Computed values

w-BN (P63mc) was studied in GGA-PBEsol, where its static dielectric constant κ equals 6.8. In experiments on BN (phase not stated), the static permittivity is 7.1.

Within GGA-PBEsol, cubic strontium titanate (Pm-3m) (under 6 GPa pressure) (remark: doubtful) is found to have a static dielectric constant κ of 362.7. In the lab, SrTiO3 (Pm-3m) at ambient pressure shows a static permittivity of 290 (dielectric spectroscopy up to GHz).

NaHF2 (sodium bifluoride) (R-3m) was studied in r2SCAN meta-GGA, where its static dielectric constant κ equals 5.1.

CaMgF4 (P4/mmm) was studied in GGA-PBE (remark: doubtful), where its static dielectric constant κ equals 14.4.

Within GGA-PBE, antiperovskite Na3OI is found to have a static dielectric constant κ of 8.3.

Sc3InN4 (Pm-3m) (-2.4% biaxial strain in the (001) plane) was studied in GGA-PBE (remark: doubtful), where its static dielectric constant κ equals 94.4.

Within DFT-LDA, Mg3ZnO4 (P4/mmm) (uniaxial ε_[001] = -4.5%, ε⊥ = 0) is found to have a static dielectric constant κ of 11.1.

BaCaMg4As4 (P2/m) (biaxially strained by -0.8% in the (001) plane) was studied in GGA-PBEsol (remark: doubtful), where its static dielectric constant κ equals 16.4.